Crystal  Space group  Case  Functional  Remark  EA [eV]  lab value
(010)-oriented GeHfN₂O surface  Cc, No. 9  film thickness 6.2 Å  SG4  doubtful: the cells may differ in a second way, such as a distortion that only some of them made, so their differences needn't come from the stated change  3.47  -
BrTeY  Pmmn, No. 59  2D form, layer count 1  r²SCAN+D3(BJ)  -  4.02  -
beta-copper(I) iodide  P3̄m1, No. 164  2D form, 3-layer slab  SCAN  -  2.81  CuI (F-43m): electron affinity 3 eV
MoTe₂ (molybdenum ditelluride)  P6̄m2, No. 187  2D form, 3-layer slab  rVV10  doubtful  4.12  MoTe2 (P63/mmc): electron affinity 4.14 eV (film, 5.6 nm, UPS valence edge combined with the Tauc gap)
ScPS4  -  neutral S vacancy (site 4 of 4) in a sheet, 36-atom cell  N12-SX  doubtful  4.06  -
Hf₃Se₁₀Zr₂  -  2D form  optB86b-vdW  -  5.20  -
(100)-oriented Cl₅Cs₂NbSe surface  I4mm, No. 107  film thickness 7.3 Å  GAM  -  4.40  -
Na5InO4  Pmmn  (100) surface, 11.0 Å film  PBEsol+D3(BJ)  -  2.10  -